First-principles data

HSE06 gives the (101) surface of FeSi2 (space group P4/mmm) (9.5 Å film) a vacuum work function of 4.67 eV. In experiments on FeSi2 (Cmce), the work function is 4.7 eV (film, ultraviolet photoelectron spectroscopy).
HISS+SOC predicts that monoclinic mercury phosphide HgP2 (11-20) (space group Cm) (10.0 Å film) (remark: doubtful) has a vacuum work function of 4.65 eV.
LDA gives the (001) surface of TaAlB (space group Cmcm) (7.7 Å film) a vacuum work function of 4.38 eV.
TM predicts that cubic Ru-Ir compound RuIr3 (111) (space group Pm-3m) (4.4 Å film) has a vacuum work function of 5.35 eV.